Calculated properties

## tetragonal RuCoAl2 (P4/mmm, no. 123)
GGA-PBEsol results
V/N: 12 Å³/atom

## monoclinic Ag2InGaO4 (P2/m, no. 10)
GGA-PBEsol results
lowest optical phonon frequency at Γ (imaginary shown as negative): 70.69 cm⁻¹

## Sb2GaP2As (Cm)
DFT-LDA results
calculated electronic band gap: 0.0 eV

## InAl4BN6 (Cm), at 3 GPa
GGA-PBE results
calculated minimum direct band gap: 2.366 eV

## Al5P2As3 (Imm2)
rSCAN results
remark: doubtful: it includes the strain energy of another functional's geometry
formation energy: -0.7 eV atom⁻¹

## PbTe2O5 (P21/c)
MACE-MPA-0 (machine-learned potential) results
formation energy: -1.3 eV atom⁻¹

## CsKBr2 (P-3m1), +1.5% biaxial strain in the (0001) plane, other dimensions held
r2SCAN meta-GGA results
calculated electronic band gap: 4.8 eV

## rhombohedral ScInAl2O6 (R3, no. 146)
TPSS results
direction-averaged hole mass mh (harmonic mean): 1.971 m0

## tetragonal W2CuAl5 (P4/mmm, no. 123)
GGA-PBEsol results
remark: doubtful
DOS within ~0.2 eV of EF: 0.123 states/eV per atom

## rhombohedral RuCoSi4 (R-3m, no. 166)
SCAN results
DOS within ~0.2 eV of EF: 0.328 states/eV per atom

## hexagonal IrCo7 (P-6m2, no. 187), biaxial ε∥ = +3%, (0001) plane
GGA-PBEsol results
magnetization M: 1.5 Bohr magnetons per atom

## rock salt erbium monoarsenide
GGA-PBEsol results
remark: not the ground state
V/N: 24 Å³/atom
measured: volume = 23.54 Å³/atom (diffraction)

## 1T-SnSSe
PET-OMat-S+D3(BJ) (machine-learned potential) results
bulk modulus: 36 GPa

## B2 MgAg, uniaxially strained by +1.5% along [110]
EAM (force field) results
lowest optical phonon frequency at Γ (imaginary shown as negative): 226.4 cm⁻¹

## tetragonal FePd3 (P4/mmm, no. 123), with the lattice vectors of FeCo3
r2SCAN meta-GGA results
magnetization M: 0.9 Bohr magnetons per atom
measured: unstrained FePd3 (Cu3Au type, Pm-3m): saturation moment per atom = 1.1 μB (atomically ordered, low temperature)

## orthorhombic scandium sesquiselenide (Pnma, no. 62), biaxial ε∥ = +2%, (100) plane
revTPSS results
effective mass of electrons: 0.77 m0

## CdSiMoO6 (P312), +3.6% uniaxial strain along [1-100]
TPSS results
calculated electronic band gap: 1.8 eV

## SrPbHf2O6 (I4mm)
GGA-PBE results
V/N: 14 Å³/atom

## cubic nickel thioindate (Fd-3m, no. 227), uniaxially strained by -1.5% along [111]
GGA-PBEsol results
V/N: 20 Å³/atom

## orthorhombic In2Sb2PAs3 (Pmm2, no. 25), under +3.38% shear between [010] and [001]
GGA-PBEsol results
remark: doubtful
DOS within ~0.2 eV of EF: 0.269 states/eV per atom

## tetragonal Sr2MnCoO6 (P4/mmm, no. 123)
PET-OMat-S (machine-learned potential) results
shear modulus (VRH average): 70.06 GPa
modulus of elasticity (Hill average): 176.3 GPa
elastic constant C11: 193.7 GPa
elastic constant C12: 90.82 GPa
elastic constant C13: 87.79 GPa
elastic constant C33: 176.6 GPa

## orthorhombic FeCoPtNi (Pmmm, no. 47), (010) plane strained biaxially by +1.6%, remaining dimensions unchanged
GGA-PBEsol results
DOS within ~0.2 eV of EF: 0.747 states/eV per atom
average vF: 3.569 10⁵ m/s
spin polarization P close to the Fermi level: -46.91 %
largest local spin magnetic moment μ_spin: 2.887 μ_B
average in-plane stress (σxx + σyy)/2 (tensile > 0): 7.476 GPa

## tetragonal BaLaGaO4 (I4mm, no. 107)
MACE-MPA-0+D3(BJ) (machine-learned potential) results
lowest optical phonon frequency at Γ (imaginary shown as negative): 68.61 cm⁻¹

## orthorhombic ordered Ta0.5Nb0.5N (Imm2, no. 44), uniaxially strained by +2% along [001]
SCAN results
remark: doubtful
DOS within ~0.2 eV of EF: 0.046 states/eV per atom

## ZrGeO4 (R-3m)
GGA-PBEsol results
V/N: 10 Å³/atom
measured: ZrGeO4 (I41/a): volume = 10.41 Å³/atom (diffraction)

## LiCr3O8 (Pnnm)
r²SCAN0 results
remark: not the ground state
magnetization M: 0.2 Bohr magnetons per atom

## tetragonal NaAgSe (P4/nmm, no. 129), biaxial ε∥ = -1.5%, (001) plane
GGA-PBE results
E(ε) − E(0): 1.831 meV atom⁻¹
average in-plane stress (σxx + σyy)/2 (tensile > 0): -0.883 GPa

## orthorhombic Pt3Zn3SnSb (Pmm2, no. 25), biaxial ε∥ = +1.5%, (100) plane
GGA-PBE results
DOS within ~0.2 eV of EF: 0.290 states/eV per atom
E(ε) − E(0): 2.616 meV atom⁻¹
average in-plane stress (σxx + σyy)/2 (tensile > 0): 1.386 GPa

## monoclinic SnWO5 (Pm, no. 6), 5 GPa
GGA-PBE results
maximum distance from O to its first-shell neighbors: 2.178 Å
volumetric change: -5.357 %

## rhombohedral CuZnGe2O6 (R3, no. 146)
MACE-MPA-0 (machine-learned potential) results
bulk modulus: 183 GPa

## orthorhombic V2W2CN3 (Pmm2, no. 25), biaxial ε∥ = +1%, (001) plane
r2SCAN meta-GGA results
DOS within ~0.2 eV of EF: 0.282 states/eV per atom

## 6H-ZnSe (P63mc), started as P63mc
HSE06@PBE results
calculated electronic band gap: 2.4 eV
measured: ZnSe (F-43m): band gap = 2.58 eV (298 K)